Computed values

1. SnMoSSe3 (Pm): r2SCAN+rVV10 volume per atom 24 A^3/atom
2. Mn5Co3PtNi (P4mm): MACE-MPA-0 (machine-learned potential) formation enthalpy -0.1 eV/atom
3. Co2FeNiS6 (R3), under uniaxial strain of +1.5% in the [0001] direction: DFT (LDA) DOS within ~0.2 eV of EF 0.444 states/eV per atom
4. WZrSTe3 (P3m1): rVV10 stiffness matrix element C44 15.31 GPa, Poisson's ratio (Voigt–Reuss–Hill average) 0.263
5. ordered Mg0.5Cd0.25Zn0.25Te (Pm): GLLB-SC theoretical minimum vertical band gap 2.185 eV
6. Hf3AuN (Pm-3m), under biaxial strain of +1% in the (110) plane: DFT-r2SCAN density 14.54 g/cm^3, mean distance to the closest neighbouring atom 2.374 angstrom, shortest N–neighbor distance in the first coordination shell 2.194 angstrom, distance from N to its farthest first-shell neighbor 2.215 angstrom, lattice strain Δd/d0 of the (110) planes -0.880 %
7. CdPb4S5 (I4/mmm), in the unit cell of CdPb4Se5: DFT-PBEsol theoretical energy band gap 0.8 eV
8. Zr4C2SO (R-3m): SevenNet-l3i5 (machine-learned potential) lowest q = 0 optical phonon frequency ν_opt (minus sign if imaginary) 66.59 1/cm
9. ZnSiPBi (Cc): DFT-r2SCAN volume per atom 24 A^3/atom
10. Mg2CrTaN4 (P2/m): SevenNet-0 (machine-learned potential) formation enthalpy -0.9 eV/atom
11. kesterite-type CZGeS, under uniaxial strain of -2% in the [110] direction: PET-OMat-S (machine-learned potential) volume per atom 19 A^3/atom
12. C3H6N8O6 (P-1): HSE06+D3(BJ) volume per atom 10 A^3/atom; vs measured: volume 10.13 Å³/atom (298 K, diffraction)
13. ordered MgSnS0.5Te1.5 (P4mm): v2-sregTM strong-absorption onset (α = 10 μm⁻¹) 1.058 eV, R(589 nm) 40.30 %, refractive index n (λ = 589 nm) 3.763, refractive index n (λ = 193 nm) 1.297, extinction coefficient k at 193 nm 2.161
14. ScCo2Sn (Pm-3m): SOGGA (remark: doubtful: it includes the strain energy of another functional's geometry) formation enthalpy -0.3 eV/atom
15. Al6Te2Se3S (P3m1): rev-vdW-DF2 directional harmonic mean hole mass ⟨1/mh*⟩⁻¹ 0.345 m_e, Voigt–Reuss–Hill shear modulus 17.69 GPa, Young's modulus (Voigt–Reuss–Hill average) 44.00 GPa, stiffness matrix element C11 85.48 GPa, stiffness matrix element C12 22.33 GPa
16. Sn4ZrSTe9 (Cm): r2SCAN+rVV10 average Sn-site bond length (first coordination sphere) 2.960 angstrom
17. Co5Pb (Cmmm): MS2 (remark: doubtful) formation enthalpy 0.2 eV/atom
18. Zr2V2C3 (R3m), on the lattice of Ta2V2C3: DFT-PBEsol DOS within ~0.2 eV of EF 0.470 states/eV per atom
19. InBi2Te4 (R3m), R3m ordering, 30% unlike pairs: rev-vdW-DF2 volume per atom 33 A^3/atom
20. Sb2InSn (P4/mmm): DFT-HSE06 incompressibility 57 GPa
21. ordered Ba0.25Ca0.75S (Cmmm): DFT-PBEsol volume per atom 25 A^3/atom
22. Sb3As5O14 (P-1): SevenNet-l3i5+D3(BJ) (machine-learned potential) (remark: without LO-TO splitting) highest phonon wavenumber at q = 0 (without LO–TO splitting) 741 1/cm
23. K4Zn4As2BiSb (I4mm): DFT-PBEsol Voigt–Reuss–Hill shear modulus 15.80 GPa, Young's modulus (Voigt–Reuss–Hill average) 39.43 GPa, stiffness matrix element C11 59.32 GPa, stiffness matrix element C12 16.96 GPa, stiffness matrix element C13 14.48 GPa, stiffness matrix element C33 33.52 GPa
24. TaIr2Co (Ama2): HSEsol+SOC volume per atom 14 A^3/atom
25. Sn2NiF6 (P-3), magnetic moments reversed on every other (10-11) plane: r2SCAN+rVV10 density 5.478 g/cm^3, mean distance to the closest neighbouring atom 2.079 angstrom
26. BaAgCl6 (R-3m): LAK DOS within ~0.2 eV of EF 0.327 states/eV per atom
27. 3R-LaCuO2: DFT-PBEsol electron effective mass m* 0.74 m_e
28. Tl2CdTe2 (P21/m): PET-OMat-S (machine-learned potential) volume per atom 38 A^3/atom
29. BaNi2O3 (Cmmm): DFT-PBEsol density 5.895 g/cm^3, mean distance to the closest neighbouring atom 1.994 angstrom, a 3.733 angstrom, b 11.51 angstrom, lattice constant c 3.969 angstrom, average distance from the Ni site to its 4 nearest neighbors 1.863 angstrom
30. MnAu2Al (Pmmm): TM (remark: doubtful: it includes the strain energy of another functional's geometry) formation enthalpy -0.2 eV/atom
31. C4H6O2 (Fdd2), under an applied pressure of 8 GPa: DFT-r2SCAN theoretical minimum vertical band gap 5.105 eV
32. C8H7BrSe2 (P-1): DD-r2SCANH theoretical energy band gap 2.7 eV